Computed values

Calculations on TaWCo$_{6}$ [P-6m2, #187] with DFT (PBE) yield an electronic DOS in a window of about ±0.2 eV centered on the Fermi energy of 0.846 states/eV per atom, a spin polarization around the Fermi energy of 10.15 % and a largest on-site spin moment of 0.400 Bohr magnetons.
With LAK, we obtain for HfMoS4 [Pm] (remark: doubtful: it includes the strain energy of another functional's geometry) an enthalpy of formation of -1.11 eV per atom.
With DFT-LDA, we obtain for SnSi$_{3}$O$_{8}$ [R3m, #160] (at p = 2.5 GPa) a length of lattice vector a of 5.370 Å, a lattice constant c of 27.22 Å, a ρ of 2.426 g/cm^3, an average nearest-neighbour interatomic distance of 1.617 Å, a shortest bond length from O to its first coordination sphere of 1.573 Å and a maximum first-shell bond length around oxygen of 1.625 Å.
Calculations on CrZr4NbN6 [P-3m1] with DFT (PBEsol) yield an electronic DOS in a window of about ±0.4 eV centered on the Fermi energy of 0.341 states/eV per atom, a spin polarization around the Fermi energy of -6.29 % and a largest on-site spin moment of 1.909 Bohr magnetons.
With r2SCAN meta-GGA, we obtain for Co [Fm-3m] a V/N of 10.8 Å³/atom. Measurements on Co (Fm-3m) find a volume of 11.17 Å³/atom (diffraction).
Calculations on MgScGaSnN$_{4}$ [Pm, #6] with DFT (PBEsol) yield a hole conductivity effective mass (directional harmonic mean) of 0.687 m₀, a shear modulus (VRH average) of 56.97 GPa and a VRH Young's modulus of 150.7 GPa.
With DFT (PBE), we obtain for CsCl-type RhAl an electronic DOS in a window of about ±0.2 eV centered on the Fermi energy of 0.278 states/eV per atom, a mean Fermi velocity ⟨v$_{F}$⟩ of 5.491 10⁵ m/s, a shear modulus (VRH average) of 92.75 GPa, a VRH Young's modulus of 240.1 GPa, an elastic stiffness c11 of 290.5 GPa and an elastic stiffness c12 of 146.3 GPa.
Calculations on 1T-TaSe$_{2}$ (-3% biaxial strain in (0001), no Poisson relaxation) with PBE+D3(BJ) yield an average nearest-neighbour interatomic distance of 2.577 Å, a shortest bond length from Ta to its first coordination sphere of 2.577 Å and a maximum first-shell bond length around tantalum of 2.577 Å.
Calculations on a two-dimensional structure of MoO$_{3}$ (biaxial strain ε$_{∥}$ = +0.8%) with revPBE yield a VBM depth below vacuum of 8.48 eV.
With DFT (PBEsol), we obtain for Na$_{8}$Ti$_{3}$SnO$_{12}$ [C2, #5] (at p = 4 GPa) a length of lattice vector a of 5.312 Å, a unit-cell parameter b of 9.206 Å, a lattice constant c of 10.77 Å, a ρ of 4.084 g/cm^3, an average nearest-neighbour interatomic distance of 2.068 Å and a shortest bond length from Na to its first coordination sphere of 2.199 Å.
Calculations on Fe3Co2Ni [P4/mmm] (+1% biaxial strain in the (100) plane, other dimensions held) with DFT (PBE) yield an average nearest-neighbour interatomic distance of 2.480 Å, a shortest bond length from Ni to its first coordination sphere of 2.488 Å and a maximum first-shell bond length around nickel of 2.912 Å.
With DFT (PBE), we obtain for Cs$_{2}$KInI$_{6}$ [Fm-3m, #225] (+2.4% (001) biaxial strain) (remark: doubtful) a hole conductivity effective mass (directional harmonic mean) of 1.301 m₀.
Calculations on cubic PbTiO3 [Pm-3m] with r2SCAN meta-GGA yield a V/N of 12.2 Å³/atom. Measurements on PbTiO3 (P4mm) find a volume of 12.63 Å³/atom (diffraction).
With DFT (PBE), we obtain for Pd2SeTe [P-6m2] (+2% biaxial strain in the (11-20) plane, other dimensions held) an average nearest-neighbour interatomic distance of 2.763 Å, a shortest bond length from Pd to its first coordination sphere of 2.755 Å and a maximum first-shell bond length around palladium of 2.961 Å.
With DFT (PBEsol), we obtain for a two-dimensional structure of VS$_{2}$ an average nearest-neighbour interatomic distance of 2.339 Å, a distance between the outermost atomic planes of 2.974 Å, a length of lattice vector a of 3.128 Å and an average of the 6 shortest interatomic distances from the V site of 2.339 Å.
With HSE06@PBE, we obtain for Mg$_{3}$P$_{2}$ [Pn-3m, #224] a calculated E$_{g}$ (direct) of 1.927 eV. In experiments on Mg3P2 (Ia-3), the band gap is 1.6 eV (approximate value).